DFT results

formula & symmetry & case & theory & remark & mean atomic volume [Å³/atom] & expt. \\
\hline
ordered TaAs$_{0.75}$P$_{1.25}$ & No. 1 & - & DFT-r2SCAN & - & 16.7 & - \\
SrCaCd2Sn2 & P3m1 & - & BEEF-vdW & - & 29.3 & - \\
Nb$_7$Au & No. 123 & P = 4 GPa & MACE-MPA-0 (machine-learned potential) & - & 17.8 & - \\
Ti & No. 70 & - & DFT-PBEsol & - & 16.5 & Ti (P63/mmc): volume 17.66 Å³/atom (diffraction) \\
LaTaSi & P4/nmm & - & DFT-r2SCAN & - & 23.1 & - \\
In$_2$AlGaS$_4$ & No. 5 & - & DFT (LDA) & - & 23.6 & - \\
RuCuGa$_2$ & No. 123 & - & DFT-PBEsol & - & 13.2 & - \\
KRb3Sr4Bi4 & I4mm & +1.2% biaxial strain in the (001) plane & SevenNet-0+D3(BJ) (machine-learned potential) & doubtful: it relaxed to a cell whose proportions differ from the given one's by over 8% & 46.0 & - \\
CdBe$_6$S$_7$ & No. 160 & - & PET-MAD-S 1.6+D3(BJ) (machine-learned potential) & - & 15.5 & - \\
cubic spinel CdIn$_2$O$_4$ & - & biaxially strained by -1.2% in the (111) plane & DFT-r2SCAN & - & 13.7 & unstrained CdIn2O4 (Fd-3m): volume 13.75 Å³/atom (diffraction) \\
CdZn4Te5 & R3m & - & DFT-r2SCAN & - & 29.9 & - \\
CdSnSe$_2$ & No. 123 & - & MS-PBEl & - & 25.2 & - \\
SrCaGe2Se4 & P2/m & +2.4% biaxial strain in the (001) plane & DFT-PBEsol & - & 25.4 & - \\
Ga$_3$B$_2$NAs$_4$ & No. 160 & - & SCAN+rVV10 & - & 16.5 & - \\
ordered AlAs$_{0.25}$Sb$_{0.75}$ & No. 121 & - & DFT-PBEsol & doubtful & 27.6 & - \\
Hf$_2$ZrN & No. 71 & - & r2SCAN+SOC & - & 17.6 & - \\
Sc3GaO & P63/mmc & - & HSE12s & - & 16.7 & - \\
TaVCN & No. 164 & - & DFT-r2SCAN & - & 10.2 & - \\
InAl$_5$P$_3$Bi$_3$ & No. 156 & - & vdW-DF-cx & - & 27.2 & - \\
Ca$_3$La$_3$AsP$_2$S$_3$ & No. 8 & - & DFT-r2SCAN & - & 26.3 & - \\
RbAuS & No. 63 & - & vdW-DF3-opt2 & - & 29.2 & volume 29.63 Å³/atom (diffraction) \\
RuPt2Al3 & P4/mmm & - & PET-MAD-S 1.6 (machine-learned potential) & - & 14.0 & - \\
GeSi2 & I-4m2 & - & GFN1-xTB (tight binding) & - & 22.7 & - \\
HfPt$_4$Se$_9$Te & No. 156 & biaxially strained by +0.8% in the (0001) plane & GFN1-xTB (tight binding) & doubtful: it relaxed to a cell whose proportions differ from the given one's by over 8% & 20.1 & - \\
B3P2N & Cmcm & - & GFN1-xTB (tight binding) & - & 13.1 & - \\
ScNi$_2$Al & No. 194 & - & MACE-MPA-0 (machine-learned potential) & - & 14.7 & - \\
Pb$_2$CdSe$_3$ & No. 164 & - & DFT (LDA) & - & 25.3 & - \\
ordered AlAs$_{0.4}$Sb$_{0.6}$ & No. 166 & - & PET-OMAD-S (machine-learned potential) & - & 20.9 & - \\
Sr$_2$PdGe & No. 38 & - & DFT-PBEsol & - & 28.0 & - \\
InGaPSb & No. 6 & - & revTPSS & - & 27.1 & - \\
wurtzite BP & No. 186 & biaxially strained by +2.25% in the (11$\bar{2}$0) plane & GFN1-xTB (tight binding) & - & 12.4 & unstrained BP (F-43m): volume 11.68 Å³/atom (diffraction) \\
rhombohedral LaGaO3 & R-3c & +3.6% biaxial strain in the (0001) plane & PET-OMat-S (machine-learned potential) & - & 12.8 & unstrained LaGaO3 (R-3c): volume 11.91 Å³/atom (diffraction) \\